ordered YSc$_{0.5}$In$_{0.5}$N$_2$ [I-4m2, #119], (1 0 0)-oriented surface, slab thickness = 7.2 Å by DFT (r2SCAN) => surface energy per unit area 1.09 J/m2
ScGa2AlO6 [R3], Zn substituting for Ga (site 2 of 2), 1 in 8 by optB88-vdW (remark: doubtful: it includes the strain energy of another functional's geometry) => substitution energy 2.52 eV
ordered Hf$_{0.25}$Ti$_{0.75}$O$_2$ [Amm2, #38] by DFT (PBE) (remark: doubtful) => average electron effective mass 1.55 mₑ
ordered MoS$_{0.5}$Se$_{0.5}$Te [P3m1, #156], $\mathrm{Fe_{Mo}}$ (next to 6 Te), 1 of 8 replaced by LAK => total spin magnetic moment of the cell 2 Bohr magnetons, highest spin moment of any atom 2.746 Bohr magnetons
CoNiCu2Al6 [P3m1] by EAM (force field) => lowest zone-center optical phonon frequency (negative if imaginary) 49.80 cm-1
TiSi (titanium monosilicide) [Cmmm, #65], (1 0 0)-oriented surface, slab thickness = 5.4 Å by DFT (LDA) => work function φ 3.84 eV
TaTiSi$_2$, (100)-oriented film, approximately 10 Å thick, indexed in the unit cell of the ordered structure by DFT (PBE) => near-Fermi-level density of states (DOS, window half-width ≈ 0.2 eV) 0.617 states/eV per atom
ordered PbS$_{0.5}$Se$_{0.5}$ [P3m1, #156], (11-20)-oriented surface, slab thickness = 8.4 Å by hybrid DFT (HSE06) => electron affinity (EA) 3.43 eV
ordered Sn$_{0.5}$Ge$_{0.5}$Bi$_2$Te$_4$ [P-1, #2], $\mathrm{P_{Te}}$ (site 2 of 4), 1 of 16 replaced by r2SCAN+rVV10 => substitution energy 1.20 eV
CoCu [P-6m2, #187], neutral $\mathrm{Cu_{Co}}$, 36-atom simulation cell, Cu-rich chemical potentials by DFT (PBEsol) => defect formation energy 0.26 eV
CdPbI4 [P2/m], two-dimensional crystal, 2-layer by PBE+D3(BJ) => electron affinity (EA) 3.93 eV
Co3NiH4 [Pm-3m] by PET-OMat-S (machine-learned potential) => E$_f$ 0.02 eV per atom
hcp Zn [P63/mmc], (0001) surface, 7.2 Å film by DFT (PBE) => near-Fermi-level density of states (DOS, window half-width ≈ 0.2 eV) 0.222 states/eV per atom
AlAs (aluminum arsenide) [Pa-3, #205], (0 0 1)-oriented surface, slab thickness = 10.4 Å by HSE06@PBE => electron affinity (EA) 3.85 eV [experimental value: AlAs (F-43m): electron affinity 3.5 eV (approximate value)]
ordered Mg$_{0.4}$Cd$_{0.4}$Hg$_{0.2}$Te$_{0.4}$Se$_{0.6}$ [P1, #1] by PET-OMat-S+D3(BJ) (machine-learned potential) => arithmetic mean of the Voigt and Reuss shear moduli 12.86 GPa, Young's modulus E in the Hill approximation 35.18 GPa, max. Γ phonon freq. (computed cell) 293.9 cm-1, alloy formation enthalpy from the C2 parent compounds Mg$_2$Cd$_2$HgTe$_5$ and Mg$_2$Cd$_2$HgSe$_5$ 16.97 meV per atom, Poisson's ratio (Voigt–Reuss–Hill average) 0.368, aggregate compressional wave velocity V$_P$ 3.398 km/s
Sc$_2$AlN$_3$ [C2/m, #12] by DFT (PBEsol) => K$_0$ 222 GPa
ordered Sn$_{0.5}$Si$_{0.5}$ [R3m, #160] by DFT (r2SCAN) => near-Fermi-level density of states (DOS, window half-width ≈ 0.4 eV) 0.162 states/eV per atom
SiGe [Cm], neutral H interstitial, 32-atom cell, Ge-rich by DFT (PBE) (remark: doubtful: it includes the strain energy of another functional's geometry) => defect formation energy 1.69 eV
ordered CdS$_{0.25}$Se$_{0.25}$Te$_{0.5}$ [R3m, #160], $\mathrm{Ag_{Cd}}$ (next to 3 Se and 1 Te), 1 of 16 replaced by LAK => calculated max. energy gap near E$_F$ 0.875 eV, calculated electronic gap between occupied and empty levels 0.000 eV
CdMnSeTe [R3m], (11-20) surface, 4.4 Å film by DFT (PBEsol) (remark: not the ground state) => highest spin moment of any atom 4.179 Bohr magnetons
GeSi$_5$C$_6$ [P3m1, #156], neutral $\mathrm{Vac_{Si}}$ (site 3 of 5), vs. pure elements, 48 atoms/cell by DFT (r2SCAN) => defect formation energy 7.30 eV
NaLiSiH$_6$ [F-43m, #216], (1 1 0)-oriented surface, slab thickness = 10.0 Å by DFT (r2SCAN) => minimum interatomic distance 1.533 Å
NbSSe [P-3m1], sheet, 2 layers by optB88-vdW => near-Fermi-level density of states (DOS, window half-width ≈ 0.2 eV) 0.885 states/eV per atom
ordered Sn$_{0.5}$Si$_{2.5}$N$_4$ [Pm, #6], $\mathrm{Se_{N}}$ (site 6 of 8), 1 of 16 replaced by TPSS => total spin magnetic moment of the cell 1 Bohr magnetons, highest spin moment of any atom 0.275 Bohr magnetons
Ga3AlAs4 [Cm], neutral Ga vacancy (site 1 of 3), 32-atom cell by r2SCAN+D3(BJ) (remark: doubtful) => total spin magnetic moment of the cell 0.962 Bohr magnetons
Ga [Cmce] by DFT (PBEsol) (remark: doubtful: the k-mesh, or the interpolation on it, may be too coarse) => a 4.502 Å, b-axis lattice constant 7.638 Å, c 4.515 Å [experimental value: a = 4.511, b = 7.645, c = 4.517 Å (diffraction, on the paper's own axes)]
CoAuIn$_4$ [R-3m, #166] by MACE-MPA-0 (machine-learned potential) => arithmetic mean of the Voigt and Reuss shear moduli 28.02 GPa, Young's modulus E in the Hill approximation 74.21 GPa, elastic stiffness c11 110.1 GPa, elastic stiffness c12 52.58 GPa, elastic stiffness c13 50.30 GPa, elastic stiffness c33 107.6 GPa
NiAs-type BiNi, (10-10)-oriented surface, slab thickness = 10.7 Å by PW91 => work function φ 4.15 eV
NbWTe4 [Pmn21], sheet, 2 layers by DFT (PBE) => near-Fermi-level density of states (DOS, window half-width ≈ 0.2 eV) 0.393 states/eV per atom
Na2LiCo3O6 [C2/m], (100) surface, 12.6 Å film by LDA+U => ionization potential (IP) 4.16 eV
ordered MgSe$_{0.25}$Te$_{0.75}$ [P-4m2, #115], $\mathrm{P_{Se}}$, 1 of 4 replaced by DFT (PBEsol) => a 4.536 Å, c 12.17 Å, mean dopant-site bond length (CN = 4) 2.552 Å, change in average atomic volume -0.487 %
MoReS$_3$Se [Pm, #6], 2D form, 2-layer slab by PBE+D3(BJ) => average distance from each atom to its closest neighbor 2.407 Å, z$_{max}$ − z$_{min}$ of the atomic positions 9.424 Å, mean spacing of neighbouring layers 6.120 Å